Ge2Sb2Te5 (Cm), (20-1) surface, ending in half a plane of Te over Sb / r²SCAN+rVV10 / E$_{vac}$ − E$_F$: 4.59 eV [experimental value: Ge2Sb2Te5 (metastable rock salt, Fm-3m): work function = 5.1 eV (film, (111) face, laser photoemission)]